Calculated properties

LaPd₄Zn (space group Cmmm, #65), (100) biaxial strain, ε∥ = -4.5%, ε⊥ = 0 by PBEsol → lowest zone-center optical phonon frequency (negative if imaginary) 41.27 cm-1
CdSe (space group P42/mnm), +3.6% shear strain between [110] and [001] by WC → strain energy 1.099 meV atom⁻¹, shear stress τ 0.331 GPa
TiZn (space group P4/mmm, #123) by PBEsol+DMFT → largest screened d-shell local moment in the paramagnetic phase 0.448 μB, maximum instantaneous local moment of a d shell 1.772 μB, m*/m_band 1.487
Hf₃ZrC₄ (space group I4/mmm, #139) by r²SCAN → ρ_calc 11.08 g cm⁻³, mean nearest-neighbour distance 2.324 Å, a-axis length 4.658 Å, lattice constant c 9.318 Å, mean distance d_avg of the 6 nearest atoms from the Zr site 2.334 Å
Ti₃InN (space group Pm3̄m, #221), ε_[001] = +4.5%, uniaxial by PBEsol (remark: without LO-TO splitting) → highest optical phonon frequency at Γ 634 cm-1
Ti4MoWAl6 (space group C2/m), -0.8% uniaxial strain along [010] by PBEsol (remark: without LO-TO splitting) → highest optical phonon frequency at Γ 364 cm-1
Sr₄ZnAu (space group P4/mmm, #123) by PBEsol → density of states within about 0.2 eV of the Fermi energy 1.326 states/eV per atom, arithmetic mean of the Voigt and Reuss shear moduli 4.16 GPa, Hill-averaged Young's modulus 11.75 GPa, elastic stiffness constant C11 29.73 GPa, elastic stiffness constant C12 26.49 GPa, elastic stiffness constant C13 11.54 GPa
Bi₂GeO₅ (space group Cmc2₁, #36), (100)-plane biaxial strain: +1.5% by HSE12s → computed E_gap 3.8 eV [expt.: Bi2GeO5 (orthorhombic, Cmc21): optical gap = 3.35 eV (powder, nanostructure, from absorption edge near 370 nm, nanosheet microflowers, UV-vis diffuse reflectance)]
Ta₂Nb₂AsN₃ (space group Pmm2, #25), (001)-plane biaxial strain: +1.6% by BEEF-vdW → average volume per atom 13 Å^3/atom
SrZrO₂S (space group P4mm, #99) by PET-OMAD-S (machine-learned potential) → arithmetic mean of the Voigt and Reuss shear moduli 42.66 GPa, Hill-averaged Young's modulus 110.8 GPa, elastic stiffness constant C11 199.3 GPa, elastic stiffness constant C12 54.69 GPa, elastic stiffness constant C13 70.74 GPa, elastic stiffness constant C33 90.41 GPa
V2Ga (space group I4/mmm) by PBEsol → density of states within about 0.2 eV of the Fermi energy 0.905 states/eV per atom, Fermi velocity averaged over the Fermi surface 2.692 10⁵ m/s, arithmetic mean of the Voigt and Reuss shear moduli 92.61 GPa, Hill-averaged Young's modulus 235.7 GPa, elastic stiffness constant C11 256.2 GPa, elastic stiffness constant C12 160.6 GPa
MoAgNi₂ (space group Pmm2, #25) by BLYP → computed E_gap 0.0 eV
Mg₃Sc₂O₆ (space group R3m, #160) by MACE-MPA-0+D3(BJ) (machine-learned potential) → lowest zone-center optical phonon frequency (negative if imaginary) 68.57 cm-1
Rb₂ZrClI₃Br₂ (space group Cm, #8), ε_[001] = +3%, uniaxial by r²SCAN → computed Eg^dir 2.306 eV
cubic TiAl₃, +3% [110]/[001] shear strain by PET-MAD-S 1.6 (machine-learned potential) → lowest zone-center optical phonon frequency (negative if imaginary) 268.8 cm-1
IrCu₃ (space group Pmm2, #25) by WC (remark: doubtful) → Fermi velocity averaged over the Fermi surface 3.764 10⁵ m/s
SnTaS3Se (space group P3m1) by LAK (remark: doubtful: it includes the strain energy of another functional's geometry) → formation enthalpy -0.7 eV/atom
MgLa2HfO6 (space group R-3) by PBEsol (remark: without LO-TO splitting) → highest optical phonon frequency at Γ 707 cm-1
AuGaTe₂ (space group I4̄2d, #122) by r²SCAN+SOC → average volume per atom 30 Å^3/atom
SrSn₂Te₃ (space group P3̄m1, #164) by r²SCAN → a-axis length 4.593 Å, lattice constant c 11.32 Å, ρ_calc 5.683 g cm⁻³, mean nearest-neighbour distance 3.236 Å
rock salt CdO, (110)-plane biaxial strain: -2.25% by optB88-vdW (remark: without LO-TO splitting) → highest optical phonon frequency at Γ 312 cm-1 [expt.: unstrained CdO (rocksalt, Fm-3m): highest zone-centre phonon = 262 cm⁻¹ (infrared measurements)]
KPt₂P₂ (space group I4/mmm, #139) by HSE06 → formation enthalpy -0.5 eV/atom
TiMoCAs (space group P6₃mc, #186) by HSE06 → density of states within about 0.2 eV of the Fermi energy 0.380 states/eV per atom
SrBa₃S₄ (space group P4/mmm, #123) by vdW-DF (remark: doubtful) → effective mass of electrons 0.44 m_0
Cu₂GaGe₃ (space group P4̄m2, #115) by GAM → density of states within about 0.2 eV of the Fermi energy 0.275 states/eV per atom
Ta₂WN₃ (space group P6̄2c, #190) by PET-OMat-S (machine-learned potential) → arithmetic mean of the Voigt and Reuss shear moduli 156.4 GPa, Hill-averaged Young's modulus 403.8 GPa, elastic stiffness constant C11 497.9 GPa, elastic stiffness constant C12 253.3 GPa, elastic stiffness constant C13 193.7 GPa, elastic stiffness constant C33 625.5 GPa
FeNbO₄ (space group F222, #22) by r²SCAN+rVV10 → net magnetization 0.0 μB/atom
Ba₂Er₂O₅ (space group C2/m, #12) by r²SCAN → net magnetization 0.7 μB/atom
ScPdSn (space group F4̄3m, #216) by PBEsol → intrinsic resistivity at 300 K 32 μΩ-cm
YNi₄Ga (space group Cmmm, #65) by PET-OMat-S (machine-learned potential) → lowest zone-center optical phonon frequency (negative if imaginary) 106.3 cm-1
CaF2 (space group Fm-3m), -2% uniaxial strain along [110] by PBEsol → average volume per atom 13 Å^3/atom [expt.: unstrained CaF2 (Fm-3m): volume = 13.58 Å³/atom (diffraction)]
Zn₃WN₄ (space group I4̄2m, #121) by PET-OMAD-S (machine-learned potential) → arithmetic mean of the Voigt and Reuss shear moduli 61.64 GPa, Hill-averaged Young's modulus 163.4 GPa, elastic stiffness constant C11 215.0 GPa, elastic stiffness constant C12 125.3 GPa, elastic stiffness constant C13 128.6 GPa, elastic stiffness constant C33 209.7 GPa